Calculations on a (0 0 1)-oriented surface of VCa2N3 (space group C2/c, monoclinic) (5.7 Å film) with PBE0 yield a calculated band gap of 3.40 eV.

With HSE06@PBE, we obtain for PtHfS4 (space group P2/m, monoclinic) a calculated band gap of 1.31 eV.

With HSE06 hybrid DFT, we obtain for wurtzite HgS (space group P63mc) a calculated band gap of 0.39 eV. Experimentally, HgS (P3221) has a band gap of 2.0 eV.

Calculations on a (0 0 1)-oriented surface of wolframite-type scandium tantalate (10.3 Å film) with DFT (PBEsol) yield a calculated band gap of 3.27 eV.

Calculations on the (11-20) surface of Ta2CAl (space group R-3m) (4.6 Å film) with DFT (PBE) yield a calculated band gap of 0.00 eV. When bulk Ta2CAl (211 MAX phase, P63/mmc) is measured, the band gap is 0 eV (a metal, no gap).

With PBE+D3(BJ), we obtain for a (11-20)-oriented surface of sodium lanthanum oxide (NaLaO2) (space group R-3m, rhombohedral) (7.2 Å film) a calculated band gap of 2.42 eV.

Calculations on the (11-20) surface of MgZnO2 (space group R3m) (4.9 Å film) with HSE06@PBE yield a calculated band gap of 3.76 eV. Measurements on Mg0.5Zn0.5O (alloy) find a band gap of 4.5 eV (film, metastable solid solution).

With DFT-LDA, we obtain for clinopyroxene MgGeO3 (space group C2/c) a calculated band gap of 2.52 eV. As measured, MgGeO3 (Pbca) has an optical gap of 5.68 eV (polycrystal, 295 K, diffuse reflectance).

Calculations on the (100) surface of In5P4As (space group I-4m2) (4.2 Å film) with r2SCAN meta-GGA yield a calculated band gap of 2.01 eV.

Calculations on a 2D slab of Sb2Se2Te (space group R3m, rhombohedral) (1 layer) with PBE+D3 yield a calculated band gap of 0.76 eV.

With PBE+D3(BJ), we obtain for a (1 0 0)-oriented surface of rubidium trisulfide (Rb2S3) (space group Cmc2_1, orthorhombic) (14.7 Å film) a calculated band gap of 1.42 eV.

With DFT-LDA, we obtain for a 2D slab of MoWTaS6 (space group Cm, monoclinic) (1 layer) a calculated band gap of 0.00 eV.

Calculations on a (1 1 0)-oriented surface of zinc-blende ZnS (3.9 Å film) with HSE06@PBE yield a calculated band gap of 3.94 eV. As measured, bulk ZnS (cubic, F-43m) has a band gap of 3.8 eV (single crystal).

Calculations on a slab model of the (111) surface of nickel disilicide (NiSi2) (about 12 Å thick) with WC yield a calculated band gap of 0.00 eV.

Calculations on a (11-20)-oriented surface of Li5NCl2 (space group R-3m, rhombohedral) (9.0 Å film) with HSE06 hybrid DFT yield a calculated band gap of 2.52 eV.

With PBE0@PBE, we obtain for a sheet of HfSSe (space group R3m) (3 layers) a calculated band gap of 1.80 eV.

With r2SCAN+D3(BJ), we obtain for a (1 0 0)-oriented surface of SnRb2O2 (space group P2_12_12_1, orthorhombic) (8.8 Å film) a calculated band gap of 2.06 eV.

With PW91, we obtain for Al2CuNi (space group P4/mmm, tetragonal) a calculated band gap of 0.00 eV.

Calculations on a (11-20)-oriented surface of ordered In0.5Ga0.5Te (space group R-3m, rhombohedral) (8.5 Å film) with r2SCAN meta-GGA yield a calculated band gap of 0.00 eV.

With DFT (PBE), we obtain for La3NbO7 (space group Cmcm) a calculated band gap of 2.92 eV. As measured, La3NbO7 (phase not stated) has a band gap of 3.9 eV (powder).

With r2SCAN meta-GGA, we obtain for a 2D slab of Al3BN4 a calculated band gap of 3.52 eV.

Calculations on a 2D slab of NiPtSe2 (space group R3m, rhombohedral) (1 layer) with DFT-LDA yield a calculated band gap of 0.00 eV.

Calculations on Se5S4 (space group P1, triclinic) with HSEsol yield a calculated band gap of 1.72 eV.

Calculations on MgZn3SSeTe2 (space group Pm) with PBE0@PBE yield a calculated band gap of 2.69 eV.